DFT results

| Formula | Symmetry | System | Functional | Remark | Result | measured |
|---|---|---|---|---|---|---|
| Zr6MnZn5 | Immm | (012) surface, no spin | r2SCAN | - | γ_surf 1.83 J/m2 | - |
| scandium thallium carbide Sc2TlC | P6_3/mmc | - | r2SCAN+rVV10 | - | magnetic moment per atom 0.00 μB per atom | - |
| Zn2TeS | P-4m2 | - | r2SCAN+rVV10 | - | splitting between the lowest and next conduction bands at the conduction band minimum 1.63 eV; minimum splitting between the top two valence bands near the VBM 0.00 eV; minimum eigenvalue of the hole effective-mass tensor 0.37 mₑ; highest hole effective mass in any crystal direction 0.76 mₑ; energy separation between the VBM and the opposite-spin valence band edge 0.00 eV; separation ΔE between the top valence band and the next lower band at the hole band edge 0.00 eV | - |
| HgZn2Te3 | Cc | temperature: 300, grain: 20, mass of: Hg, mass: 24.3 | Boltzmann equation in r2SCAN+rVV10, with Hg's mass set to 24.3 | - | mean LTC at room temperature and 20 nm grain size from BTE calculations with the r2SCAN meta-GGA after changing one element's atomic mass 1.39 W/m·K | - |
| Na2MgSiO4 | Pc | - | r2SCAN | - | ρ 2.69 g/cc; energy above the lowest-energy combination of other phases -8 meV per atom; cohesive energy 5.15 eV per atom | - |
| In2O(PO4) | P-1 | - | r2SCAN+rVV10 | - | atomic volume 12.3 Å³/atom | volume = 12.28 Å³/atom (diffraction) |
| ordered Sc1.5Al0.5N | P6_3/mmc | - | PBEsol | - | ρ 3.69 g/cc; energy above the lowest-energy combination of other phases 34 meV per atom; DOS(EF) 0.37 per eV per atom | - |
| platinum bismuth sulfide Pt3Bi2S2 | I2_13 | - | PBEsol | - | E_f -0.35 eV per atom | - |
| CrNbO4 (chromium orthoniobate) | C2/m | - | r2SCAN+U | - | B0 162 GPa | CrNbO4 (alloy, P42/mnm): bulk modulus = 180 GPa |
| strontium zirconium oxide Sr2Zr7O16 | R-3 | (11-23) surface | r2SCAN | - | γ_surf 0.94 J/m2 | - |
| barium zirconium titanium oxide Ba8ZrTi7O24 | I4mm | - | r2SCANh | without LO-TO splitting | highest optical phonon frequency at Γ 817 1/cm | - |
| intermetallic LaLuAl4 | R-3m | - | r2SCAN+rVV10, Reuss's bound at 300 K | - | bulk modulus in the Reuss approximation at room temperature using r²SCAN with van der Waals corrections 77.1 GPa | - |
| Er5Ge3C | P6_3/mcm | (10-11) surface | r2SCAN | - | γ_surf 1.23 J/m2 | - |
| strontium aluminum oxide Sr2Al6O11 | Pnnm | - | r2SCAN | - | E_f -3.33 eV per atom | - |
| α-zinc metaphosphate | - | - | r2SCAN | - | E_f -2.22 eV per atom | ZnP2O6 (phase not stated): formation enthalpy = -497.9 kcal/mol (single crystal, 298.15 K) |
| stannite Cu2ZnSiTe4 | I-42m | - | derived from AMSET without the carriers' screening of phonons (r2SCAN's bands fitted to HSE06's, with spin-orbit coupling), and from the phonons' Boltzmann equation (r2SCAN+rVV10) | - | peak n-type ZT at room temperature with the calculated lattice thermal conductivity 0.0479 | - |
| BaMg3Hg2 | C2/m | - | phonons alone in PBEsol, at 300 K | - | electron λ_mfp(300 K) 4.5 nm | - |
| skippenite (Bi2TeSe2) | - | (0001) surface | r2SCAN+rVV10 | - | γ_surf 0.16 J/m2 | - |
| magnesium iron germanide MgFeGe | P4/nmm | - | revTPSS | - | theoretical VBM–CBM gap 0.00 eV | - |
| Nb4AlC3 MAX phase | - | - | r2SCAN | - | lowest principal value of ρe-ph at room temperature from r2SCAN with any correction for spin-orbit interaction 34.02 μΩ-cm | - |
| Tl2Ge2O7 | Fd-3m | - | r2SCAN+rVV10 | - | shear modulus of elasticity 76 GPa; elastic modulus (E) 204 GPa | - |
| KTaS5 | P21/c | (10-1) surface | r2SCAN | - | γ_surf 0.16 J/m2 | - |
| Na3NbO4 (trisodium niobate) | C2/m | - | HSE06 | - | lattice thermal conductivity along the most conductive direction at room temperature from the Boltzmann transport equation with HSE06 1.85 W/m·K; HSE06 gain in phonon thermal conductivity at room temperature on removing isotope scattering 0.03 % | - |
| cubic perovskite BaNbO3 | Pm-3m | - | PBEsol | - | resistivity of a square wire of width 8 nm at room temperature 18.8 μΩ-cm | - |
| intermetallic Y2IrGa | P2_1/m | - | r2SCAN | - | atomic volume 22.5 Å³/atom | - |
| KBiO3 (potassium bismuthate) | I4/mcm | - | r2SCAN | - | atomic volume 14.6 Å³/atom | - |
| SrSmCoO4 | I4mm | - | HSE06 | - | E_f -2.57 eV per atom | - |
| YScO3 (yttrium orthoscandate) | Pnma | - | G₀W₀@r2SCAN (with r2SCAN's spin-orbit coupling added) | - | minimum vertical band gap from one-shot GW with spin-orbit coupling 7.15 eV; theoretical Eg,dir − Eg (G0W0+SOC) 0.04 eV | - |
| ZnSiAsP | I2_12_12_1 | - | HSE06 | - | theoretical direct band gap 1.86 eV; theoretical energy gap including spin-orbit interaction 1.77 eV | - |
| strontium gallium oxide SrGa4O7 | C2/c | - | Kwant, on bands from HSE06 with spin-orbit coupling | or less | peak forward tunneling current density -6 log₁₀ of A/cm²; reverse tunneling current at VR = 0.3 V -6 log₁₀ of A/cm² | - |
| intermetallic ScCu2 | I4/mmm | - | r2SCAN | - | lowest principal value of ρe-ph at room temperature from r2SCAN with any correction for spin-orbit interaction 11.95 μΩ-cm | - |
| Ca2YW2O8(AsO4) | I4_1/a | - | r2SCAN+rVV10 | - | shear modulus of elasticity 46 GPa; elastic modulus (E) 122 GPa | - |